[WC] Ta2MoC3 (P-3m1): electronic density of states near the Fermi level (within about 0.2 eV) = 0.423 states/eV per atom
[DFT-PBE] Ge2SSe3 (C2), (100) biaxial strain, ε = +2%: total energy per atom referenced to zero strain = 0.865 meV per atom, average in-plane stress (tensile positive) = 0.288 GPa
[GFN1-xTB (tight binding)] Al5P3As2 (Imm2): min. optical phonon freq. at Γ (imag. as negative) = 61.75 cm^-1
[DFT-PBEsol] intermetallic Ti2CuAl (P4/mmm), keeping the Pt2CuAl lattice: electronic density of states near the Fermi level (within about 0.2 eV) = 1.135 states/eV per atom, average Fermi velocity = 2.366 10⁵ m/s
[WC] intermetallic AlCu (R-3m), keeping the PtCu lattice: electronic density of states near the Fermi level (within about 0.2 eV) = 0.342 states/eV per atom, average Fermi velocity = 8.843 10⁵ m/s
[DFT-PBE] intermetallic TaAg (Cmmm): electronic density of states near the Fermi level (within about 0.2 eV) = 0.685 states/eV per atom, average Fermi velocity = 5.596 10⁵ m/s
[DFT-PBE] intermetallic PdSn4 (Ccce): ΔE_f = -0.2 eV per atom; vs experimental value: formation enthalpy = -135 kJ/mol, or -0.2798 eV/atom
[DFT-PBEsol] Al4AsN3 (P-43m): cell volume per atom = 13 Å3/atom
[BLYP] lead zinc sulfide PbZnS2 (P-4m2) (remark: doubtful): reciprocal of the direction-averaged inverse hole effective mass = 0.675 m_0
[DFT-PBEsol] In4NPAs2 (Cm), (001) biaxial strain, ε = +0.8%: cell volume per atom = 24 Å3/atom
[PET-MAD-S 1.6 (machine-learned potential)] PF4Br (P4/nmm): min. optical phonon freq. at Γ (imag. as negative) = 37.74 cm^-1
[PET-OMat-S (machine-learned potential)] tungsten vanadium carbide WVC2 (Pmm2): G_VRH = 199.7 GPa, E_VRH = 500.2 GPa, Poisson's ratio (Voigt–Reuss–Hill average) = 0.253, aggregate compressional wave velocity V_P = 7.457 km/s, shear sound speed (polycrystalline) = 4.290 km/s, Debye temperature from elastic constants = 660.5 K